## C$_2$Ga$_2$Mo$_3$Ti [#156]
r2SCAN meta-GGA results
resistivity at 300 K: 37.1 μΩ cm

## SrPbO3 [R-3], on the lattice of BaPbO3
DFT (PBEsol) results
static dielectric constant: 16.7

## InGaS3 [P21/m]
LDA (VWN) results
theoretical smallest direct gap: 1.577 eV
lab value: InGaS3 (P61): band gap = 2.73 eV (imaging spectroscopic ellipsometry)

## 3C-carborundum [#216], +1% isotropic strain within the (110) plane
AM05 results
theoretical band gap: 1.15 eV
lab value: unstrained SiC (3C, F-43m): band gap = 2.3 eV (indirect)

## Ag$_3$La$_2$Sc [#123]
HSE06 hybrid DFT results
elastic constant C33: 86.53 GPa
elastic constant C44: 27.10 GPa
Poisson's ratio (Hill average): 0.346
longitudinal speed of sound in a polycrystal: 3.424 km/s
transverse speed of sound in a polycrystal: 1.661 km/s
elastic Debye temperature: 189.3 K

## Ru$_5$Ta$_2$W [#42]
HSE06 hybrid DFT results
theoretical band gap: 0.00 eV

## molybdenum monophosphide [#187], uniaxially strained by +0.8% along [1$\bar{1}$00]
DFT-LDA results
lowest optical phonon at the zone centre (negative if imaginary): 413.7 cm⁻¹

## Cu$_2$Se$_3$SnTeZn [#8]
r2SCAN meta-GGA results
formation energy: -0.41 eV per atom